We ran GGA-PBE on TaNbN2 [Pmm2] and found that its formation energy per atom is -1.17 eV/atom. When tetragonal CoPd [P4/mmm] (no spin) is calculated with r²SCAN, the density of states within about 0.4 eV of the Fermi energy is 2.214 states/eV per atom and the energy relative to the ferromagnetically initialized state is 839.8 meV per Co atom. When a nanosheet of GeBrI (+1% biaxial strain in its plane) is calculated with GGA-PBEsol, the E_strained − E_unstrained is 0.865 meV/atom and the average in-plane stress σ_2D (+ tensile, − compressive) is 0.321 N/m. When HgCl [I41/amd] is calculated with GGA-PBE (remark: doubtful: it relaxed to a cell whose proportions differ from the given one's by over 8%; without LO-TO splitting), the highest Γ-point phonon frequency is 187 1/cm. In the lab, HgCl (I4/mmm) shows a highest zone-centre phonon of 275 cm⁻¹ (Raman scattering). We ran PBEsol+D3(BJ) on hexagonal ordered GaTe0.5Se0.5 [P63mc] (-3% biaxial strain in the (0001) plane) and found that its theoretical energy gap is 0.61 eV. In experiments on GaTe0.5Se0.5 (alloy, monoclinic, C2/m), the band gap is 1.8 eV (nanostructure, photoluminescence). We ran GGA-PBEsol on hexagonal HfWN2 [P-6m2] (+4.5% shear strain between [0001] and [11-20]) and found that its density of states within about 0.2 eV of the Fermi energy is 0.168 states/eV per atom and its avg. Fermi velocity v_F is 2.584 10⁵ m/s. When CsRb2MnF5 [P4/mbm] is calculated with PBE+U, the largest atomic spin magnetic moment is 4.610 μ_B. We ran r2SCAN+D3(BJ) on orthorhombic WMo2VS8 [Imm2] and found that its formation energy per atom is -1.05 eV/atom. When orthorhombic Ba2VGaO5 [Ima2] is calculated with PBE+U, the net magnetic moment μ is 0.00 μB per atom. We ran HSE06@PBE on KLaBiTaO6 [P4mm] and found that its theoretical E_g (direct) is 3.000 eV. We ran DFT-LDA on cubic Cu [Fd-3m] and found that its density of states within about 0.2 eV of the Fermi energy is 0.332 states/eV per atom. We ran r²SCAN on cubic Sr2VReO6 [Fm-3m] and found that its net magnetic moment μ is 0.14 μB per atom. When tetragonal ordered Sr0.5Ca0.5RuO3 [P4/mmm] is calculated with HSE03 (remark: doubtful), the largest atomic spin magnetic moment is 1.105 μ_B. We ran GGA-PBE on trigonal CrFeAs2 [P-3m1] (+1.5% biaxial strain in the (0001) plane) and found that its theoretical energy gap is 0.00 eV. We ran rVV10 on trigonal CoCl3 [P3212] (on the lattice of CrCl3) and found that its average nearest-neighbour interatomic distance is 2.297 Å and its average Co-site bond length (6 nearest neighbors) is 2.298 Å. When TiNiSi [F-43m] is calculated with GGA-PBEsol, the theoretical E_g (direct) is 1.292 eV.